Computed values

We ran PET-OMat-S (machine-learned potential) on the Mn-Fe-Pt-Co compound MnFe₅PtCo in Amm2 and found that its volume is 12 Å3/atom.
We ran GGA-PBEsol on Cs₂NaNbOH₅ in I4mm and found that its volume is 18 Å3/atom.
We ran rev-vdW-DF2 on InSeCl₇ in P1 and found that its volume is 28 Å3/atom.
Experimentally, unstrained Y3TaO7 (C2221) has a volume of 13.17 Å³/atom (diffraction). When Y3TaO7 in Cmcm (-1% biaxial strain in the (010) plane) is calculated with r²SCAN, the volume is 13 Å3/atom.